Simulation summary

rhombohedral ordered LaMo₀.₅W₀.₅N₃ (R3) by PET-OMat-S (machine-learned potential) → formation energy -1.04 eV/atom
monoclinic La₄FeCuCo₂Ge₈ (Cm), at 5 GPa by HSEsol+SOC → density of states within about 0.4 eV of the Fermi level 0.310 states/eV per atom
tetragonal Ta₂Mo₅ (I4/mmm) by EAM (force field) → shear modulus (Hill average) 103.6 GPa, Young's modulus (Hill average) 272.0 GPa, elastic constant C11 373.1 GPa, elastic constant C12 175.8 GPa, elastic constant C13 174.7 GPa, elastic constant C33 383.2 GPa
orthorhombic Ru₂In₃Pb (Fmmm) by HSE → theoretical band gap 0.00 eV
trigonal HfSnPtS₆ (P3̄1m) by r2SCAN+rVV10 → volume 21.9 Å³/atom
tetragonal Ti₂VPtN (P4/mmm), -1% biaxial strain in the (110) plane by OFR2 → density of states within about 0.2 eV of the Fermi level 0.595 states/eV per atom, energy relative to the unstrained cell 3.854 meV/atom, mean in-plane stress, positive in tension -4.717 GPa
orthorhombic AgS₂TaO₇ (Cmcm), +1.6% biaxial strain in the (100) plane by PET-OMat-S+D3(BJ) (machine-learned potential) → volume 14.1 Å³/atom
rhombohedral barium orthovanadate (R3̄m), +2% biaxial strain in the (0001) plane by GGA-PBEsol → mean electron effective mass 1.93 m_e
H-type lanthanum disilicate, -1.6% uniaxial strain along [010] by GGA-PBEsol → lowest optical phonon at the zone centre (negative if imaginary) 50.15 cm⁻¹, mean electronic relative permittivity 3.785, long-wavelength refractive index (mean over directions) 1.946; vs observed: unstrained La2Si2O7 (phase not stated): refractive index 1.752 (at 589 nm, least principal value)
tetragonal CaIn₂Te₄ (I422), -1.5% biaxial strain in the (001) plane by revTPSS → mean electron effective mass 0.23 m_e
AuAlSe2 (R-3m) by PET-OMAD-S (machine-learned potential) → formation energy -0.49 eV/atom
MgZrGa6 (Cm) by r²SCAN → density 6.426 g/cm³, mean distance to the nearest neighbour 2.837 Å, lattice constant a 11.88 Å, lattice constant b 8.104 Å, lattice constant c 9.090 Å, β of the conventional cell 108.9 °
tetragonal Ta₃TiV₂Pt₂ (I4mm) by r²SCAN → formation energy -0.42 eV/atom
rhombohedral LiNi₅ (R32), spins ferromagnetic by WC → density of states within about 0.4 eV of the Fermi level 1.341 states/eV per atom, spin polarisation near the Fermi level -56.76 %, largest spin moment on one atom 0.624 μB
trigonal NbSiC₂ (P3m1) by PET-OMat-S (machine-learned potential) → lowest optical phonon at the zone centre (negative if imaginary) 22.94 cm⁻¹
orthorhombic ordered Mg₀.₇₅Zn₀.₂₅O (Cmmm), on the lattice of Mg3MnO4 by PET-OMat-S (machine-learned potential) → bulk modulus 131 GPa
hexagonal YTi₃N₄ (P6₃/mmc) by GGA-PBEsol → elastic constant C33 491.9 GPa, elastic constant C44 188.1 GPa, Poisson's ratio (Hill average) 0.223, longitudinal speed of sound in a polycrystal 9.187 km/s, transverse speed of sound in a polycrystal 5.484 km/s, elastic Debye temperature 831.0 K
CsFeF6 (R-3m) by r2SCAN+SOC → net magnetic moment 0.37 μB/atom
rhombohedral SnSi₆CGe₆ (R3m) by MACE-MPA-0 (machine-learned potential) → volume 21.0 Å³/atom
tetragonal Cs₂HAuI₆ (I4/mmm) by HSE → mean electron effective mass 0.73 m_e
tetragonal LiBaTeF (P4/nmm) by HSE → volume 24.7 Å³/atom
ScICl (P-1) by DFT-LDA (remark: doubtful: a label or description may not fit the structure that was computed) → density of states within about 0.4 eV of the Fermi level 0.765 states/eV per atom
B20 RuGe (P2₁3) by r2SCAN0 (remark: doubtful) → theoretical smallest direct gap 1.466 eV; vs observed: band gap 0.15 eV (B20 cubic, ceramic, electrical resistivity)
tetragonal BiSF (P4/nmm) by AM05 → shear modulus (Hill average) 37.41 GPa, Young's modulus (Hill average) 100.1 GPa, elastic constant C11 154.9 GPa, elastic constant C12 74.27 GPa, elastic constant C13 75.80 GPa
trigonal Cr₂PdTe₆ (P3̄1m), +1% uniaxial strain along [11-20] by OFR2 → density of states within about 0.2 eV of the Fermi level 0.416 states/eV per atom, spin polarisation near the Fermi level 29.70 %, largest spin moment on one atom 2.877 μB
orthorhombic AuZn₅ (Cmmm) by MACE-MPA-0 (machine-learned potential) (remark: without LO-TO splitting) → highest zone-center phonon frequency 151 cm-1
cubic Y₄NO₃ (Pm3̄m) by GGA-PBEsol → formation energy -2.73 eV/atom
karrooite (MgTi2O5) (Cmcm), -0.8% biaxial strain in the (010) plane by HSE → theoretical band gap 4.44 eV; vs observed: unstrained MgTi2O5 (pseudobrookite, Cmcm): band gap 3.4 eV
post-perovskite ferric oxide (Cmcm), -2.4% biaxial strain in the (001) plane by rigid-ion Morse (force field) → volume 8.7 Å³/atom; vs observed: unstrained Fe2O3 (R-3c): volume 10.06 Å³/atom (diffraction)
orthorhombic PtCu₃Al (Imm2) by HISS → theoretical band gap 0.00 eV
Nb2Mo5W5 (P2/c), +1% biaxial strain in the (001) plane by r²SCAN → longest distance from Mo to its first shell of neighbours 2.783 Å, strain normal to the (001) plane -0.684 %
CoPtIr2Ge2Si6 (Pm), -1% biaxial strain in the (001) plane by r²SCAN → volume 15.1 Å³/atom